UIrSi3 (I4mm): calculated and measured properties

Lattice constant c
- calculated, PBEsol: 9.694 Å
- experiment: 9.96 Å (tetragonal BaNiSn3-type, powder X-ray diffraction)

Net moment
- calculated, MS-PBEl: 0.466 μB/atom
- calculated, r2SCAN: 0 μB/atom
- calculated, HSE12s: 0.552 μB/atom
- calculated, PBEsol+D3(BJ): 0.44 μB/atom
- calculated, MS0: 0.487 μB/atom
- calculated, PBEsol: 0.44 μB/atom
- calculated, PBE: 0 μB/atom
- calculated, LDA: 0.404 μB/atom
- calculated, HSE06: 0.486 μB/atom
- experiment: 0.132 μB (saturation moment per atom, single crystal, in a saturating field, along c, 2 K, magnetisation)

Band gap
- calculated, r2SCAN: 0.00 eV
- calculated, HSE12s: 0.00 eV
- calculated, MS-PBEl: 0.00 eV
- calculated, MS0: 0.00 eV
- calculated, PBE: 0.00 eV
- calculated, LDA: 0.00 eV
- calculated, PBEsol+D3(BJ): 0.00 eV
- calculated, HSE06: 0.00 eV
- calculated, PBEsol: 0.00 eV
- experiment: 0 eV (a metal, no gap)

Lattice constant a
- calculated, PBEsol: 4.122 Å
- experiment: 4.172 Å (tetragonal BaNiSn3-type, powder X-ray diffraction)